First-principles data

YAgO2 (P63/mmc) by HSEsol (remark: without LO-TO splitting) → highest zone-center phonon frequency 673 cm-1
MgZrO3 (#161) by r2SCANh (remark: without LO-TO splitting) → highest zone-center phonon frequency 751 cm-1
Ca3FeRhO6 (#167) by r2SCAN (remark: without LO-TO splitting) → highest zone-center phonon frequency 661 cm-1
pauflerite (VO(SO4)) by r2SCAN+U (remark: without LO-TO splitting) → highest zone-center phonon frequency 1216 cm-1
ZnGa3ON3 (#1) by r2SCAN (remark: without LO-TO splitting) → highest zone-center phonon frequency 729 cm-1
tetragonal Sr2MgWO6 by r2SCAN (remark: without LO-TO splitting) → highest zone-center phonon frequency 853 cm-1; vs measured: highest zone-centre phonon 857 cm⁻¹ (powder, Raman)
zircon-type ScVO4 (#141) by r2SCAN (remark: without LO-TO splitting) → highest zone-center phonon frequency 938 cm-1; vs measured: highest zone-centre phonon 914.2 cm⁻¹ (powder, Raman)
chalcopyrite MgSnAs2 (#122) by r2SCANh (remark: without LO-TO splitting) → highest zone-center phonon frequency 292 cm-1